Computed values

| crystal | space group | system | expt. | theory | volume [Å³/atom] |
|---|---|---|---|---|---|
| In15PbSe8S16 | Pm | - | - | HSEsol | 30 |
| DyKSe2 | R-3m | - | - | hybrid DFT (HSE06) | 29 |
| ErCuOS | R-3m | - | - | DFT (r2SCAN) | 15 |
| AuRbSe | Cmcm | - | volume = 31.76 Å³/atom (diffraction) | r²SCAN+rVV10 | 31 |
| Co4B6O13 | I-43m | - | volume = 9.11 Å³/atom (diffraction) | hybrid DFT (HSE06) | 9 |
| W3TiLiSi8N16 | P6_3/mmc | - | - | DFT (r2SCAN) | 10 |
| GaAg2BO4 | I-4 | - | - | DFT (r2SCAN) | 11 |
| Bi2Mg6O9 | Aem2 | - | - | r²SCAN+U | 12 |
| AgCuPd4 | P-3m1 | - | - | r²SCAN-L | 15 |
| CsIr3O6 | P63/mcm | no spin | - | DFT (r2SCAN) | 18 |
| Sc2Pt2O7 | Fd-3m | - | - | DFT (r2SCAN) | 11 |
| Cr6Cu3KO12 | P-62m | - | - | DFT (r2SCAN) | 12 |
| RuSrO3 | P-6m2 | - | RuSrO3 (Pnma): volume = 12.08 Å³/atom (diffraction) | DFT (r2SCAN) | 13 |
| Pd7B4 | P2_1/c | - | - | DFT (r2SCAN) | 12 |
| TaHf4C5 | R-3m | - | - | DFT (r2SCAN) | 12 |
| H9O49PbFe5S12 | P1 | - | - | r²SCAN+U+rVV10 | 12 |